Calculated properties

1. F/Si(111): PBEsol E<sub>graft</sub> -0.795 eV per site
2. MgPdSn (F-43m): LDA E<sub>f</sub> -0.6 eV/atom
3. LaThTc<sub>3</sub>Os (No. 12): PBE density ρ 12.13 g/cm3, E<sub>coh</sub> 6.68 eV/atom, D(E<sub>F</sub>) 1.11 per eV per atom
4. MgPdZn2 (I4/mmm): r2SCAN E<sub>f</sub> -0.4 eV/atom
5. crystal of SnO with thallium doping of 10^15.8 per cm³, thermally annealed at 275 °C following 400 °C growth at anion share 1 under hydrogen at 10^−2.5 bar: VASP (PBEsol with hybrid band edges) (remark: hydrogen from H2 or its compound with the anion, whichever gives it the lower chemical potential; an upper limit) log₁₀(compensating charge density/cm⁻³) 12
6. La2AlGe (Amm2), (001) surface: PBE γ<sub>surf</sub> 0.6 J m⁻²
7. Y<sub>4</sub>Ni<sub>2</sub>ZnSn (No. 140), H in an interstitial position (H<sub>i</sub>): r2SCAN binding energy for single-H insertion 0.77 eV, ΔV on adding one H atom 0.8 Å^3, change in total magnetic moment of the cell on adding one H atom 0.83 μ_B
8. BiTh<sub>2</sub>N<sub>2</sub> (No. 139): r2SCAN average volume per atom 23 Å^3/atom; vs measured: volume = 22.62 Å³/atom (diffraction)
9. MgMnAu<sub>5</sub>Zn<sub>3</sub> (0001) surface (No. 186): RPBE H adsorption energy (RPBE) 0.37 eV, *CO adsorption energy ΔE from RPBE -0.15 eV, RPBE adsorption energy of H relative to that of CO 0.52 eV
10. Nb-doped MoSe<sub>2</sub> (10^19.2 cm⁻³) grown at 700 °C with an anion share of 0.7: VASP (PBEsol with hybrid band edges) log₁₀ of the valence-band hole concentration in cm⁻³ 18.23, dopant supersaturation -0.525 eV
11. rock-salt BaSe (Fm-3m): r2SCAN r2SCAN electronic dielectric constant 4.79; vs measured: electronic permittivity = 4.97 (rock-salt)
12. RbZr<sub>4</sub>N<sub>5</sub> (0001) surface (No. 186): r2SCAN+rVV10 γ<sub>surf</sub> 0.5 J m⁻²
13. Rh2FeSn (Fm-3m): r2SCAN net spin moment 0.0 Bohr magnetons per atom; vs measured: Rh2FeSn (tetragonally distorted Heusler, I4/mmm): saturation moment per atom = 0.76 μB (from low-field study)
14. KLiBeS<sub>2</sub> (No. 119): r2SCAN average volume per atom 18 Å^3/atom
15. HfO2: monoclinic HfO2 with 1 N and 1 O added, in charge state −1, structure 63dcc6: our DFT code (PBEsol) energy relative to the starting structure -0.38 eV
16. KNaMoO<sub>4</sub> (No. 62): r2SCAN electron polaron level depth (E<sub>CBM</sub> − ε<sub>pol</sub>) 2.13 eV, electron self-trapping energy 0.96 eV, depth of the self-trapped electron level on Mo 2.13 eV